[PET-MAD-S 1.6 (machine-learned potential)] NaCaYF₆ (space group P3): cell volume per atom = 12 Å^3/atom
[HSE06] TeSe3O (space group P1), -2% biaxial strain in the (010) plane (remark: without LO-TO splitting): highest optical phonon frequency at Γ = 731 cm⁻¹
[rVV10] NbPt₂SSe₅ (space group P3m1): stiffness matrix element C33 = 36.98 GPa, stiffness matrix element C44 = 18.74 GPa, Poisson's ratio νH in the Hill approximation = 0.257
[PBEsol] BaLa₃Al₈ (space group P3m1): mean density of states in a window of roughly ±0.4 eV centred on EF = 0.612 states/eV per atom, modulus of rigidity (Hill average) = 34.80 GPa, Hill Young's modulus EH = 88.30 GPa, stiffness matrix element C11 = 122.8 GPa, stiffness matrix element C12 = 31.52 GPa, stiffness matrix element C13 = 44.97 GPa
[HSE12] Ti4CN3 (space group P2/m): calculated electronic band gap = 0.0 eV
[PET-OMat-S (machine-learned potential)] ZrTaNb (space group P3m1): ΔEf = 0.1 eV/atom
[PBEsol] CsNaAg2Te2 (space group P-3m1): ΔEf = -0.6 eV/atom
[PET-OMat-S (machine-learned potential)] La2RhPd (space group Amm2): ΔEf = -0.8 eV/atom
[r2SCAN] NbWPd2 (space group Pmmm): density ρ = 13.05 g/cm3, mean distance to the closest neighbouring atom = 2.731 angstrom, lattice parameter a = 2.752 angstrom, unit-cell edge length b = 4.096 angstrom, lattice parameter c = 5.527 angstrom, average distance from the Pd site to its 12 nearest neighbors = 2.805 angstrom
[PBEsol] EuMnCoP₂ (space group I-4m2): cell volume per atom = 14 Å^3/atom
[WC] NiCoGa₂ (space group P4/mmm): calculated electronic band gap = 0.0 eV
[N12] Sr₄TeSe₃ (space group R-3m): calculated electronic band gap = 1.7 eV
[PBEsol] TiSi (space group P4/mmm): cell volume per atom = 14 Å^3/atom
[PBEsol] Cu₃Co (space group Pmmm): density ρ = 9.339 g/cm3, mean distance to the closest neighbouring atom = 2.454 angstrom, lattice parameter a = 2.454 angstrom, unit-cell edge length b = 3.596 angstrom, lattice parameter c = 5.028 angstrom, average distance from the Cu site to its 12 nearest neighbors = 2.506 angstrom
[rVV10] BSeCl (space group Amm2), -1% axial strain in the [010] direction: lowest zone-centre optic mode frequency (negative when imaginary) = 75.33 cm⁻¹
[HSE06] Ti₂N (space group Pmmn): ΔEf = -1.3 eV/atom; vs observed: Ti2N (P42/mnm): formation enthalpy = -397.4 kJ/mol, or -1.373 eV/atom (handbook value quoted as experimental)
[SevenNet-l3i5 (machine-learned potential)] In₂O₃ (space group P6₃/mmc) (remark: without LO-TO splitting): highest optical phonon frequency at Γ = 566 cm⁻¹; vs observed: In2O3 (cubic bixbyite, Ia-3): highest zone-centre phonon = 628 cm⁻¹ (powder, 300 K, Raman scattering)
[mBEEF] Sr₅CaAg₄Zn₂ (space group C2/m), at a pressure of 8 GPa: mean density of states in a window of roughly ±0.4 eV centred on EF = 0.671 states/eV per atom
[r2SCAN] SrFeCoSi₂ (space group I-4m2), +1.5% (001) biaxial strain (remark: without LO-TO splitting): highest optical phonon frequency at Γ = 407 cm⁻¹
[r2SCAN] Be₂Mg₂SeTe₃ (space group R3m): density ρ = 4.183 g/cm3, mean distance to the closest neighbouring atom = 2.479 angstrom, lattice parameter a = 4.175 angstrom, lattice parameter c = 41.69 angstrom, average distance from the Be site to its 4 nearest neighbors = 2.484 angstrom
[r2SCAN] KBeAs (space group P-6m2): cell volume per atom = 23 Å^3/atom
[r2SCAN] MoSe₃ (space group Im-3): calculated electronic band gap = 0.0 eV
[EAM (force field)] CoCuPd8 (space group Cmmm), at 6 GPa: cell volume per atom = 14 Å^3/atom
[PET-MAD-S 1.6+D3(BJ) (machine-learned potential)] Hf₂SiS₆ (space group P-31m): cell volume per atom = 22 Å^3/atom
[PBEsol] ZnCuAl (space group Ama2): cell volume per atom = 13 Å^3/atom
[r2SCAN] Al₅As₃Bi₂ (space group R3m) (remark: doubtful: the gap is so narrow that the bands may be inverted): CBM effective mass = 0.07 mₑ
[MACE-MPA-0 (machine-learned potential)] Ru₃As₂ (space group P-3m1), with the lattice vectors of Ru₃P₂: lowest zone-centre optic mode frequency (negative when imaginary) = 149.8 cm⁻¹
[PBEsol] Zn₂As (space group P4/nmm): (ρλ)_c = 7.640 10⁻¹⁶ Ω m²
[PBEsol] Hg₄Zn₃Se₂Te₅ (space group R3m) (remark: without LO-TO splitting): highest optical phonon frequency at Γ = 211 cm⁻¹
[LDA] GaAl₂P₂As (space group P3m1): cell volume per atom = 21 Å^3/atom
[PET-OMat-S (machine-learned potential)] Cu₂HgGeS₂Te₂ (space group Fmm2), -0.8% (010) biaxial strain: lowest zone-centre optic mode frequency (negative when imaginary) = 24.79 cm⁻¹
[PBEsol] AgGaSn2 (space group P4/mmm): bulk resistivity × MFP, basal plane = 7.889 10⁻¹⁶ Ω m², (ρλ)_c = 14.56 10⁻¹⁶ Ω m²